trigonal ordered SnS1.6Se0.4 [P-3m1], P-3m1 chemical order, 10% hetero-pairs by HSE06@PBE -> calculated E_gap 1.43 eV; vs observed: SnS1.6Se0.4 (alloy, P-3m1): optical gap 1.9 eV (300 K, piezoreflectance)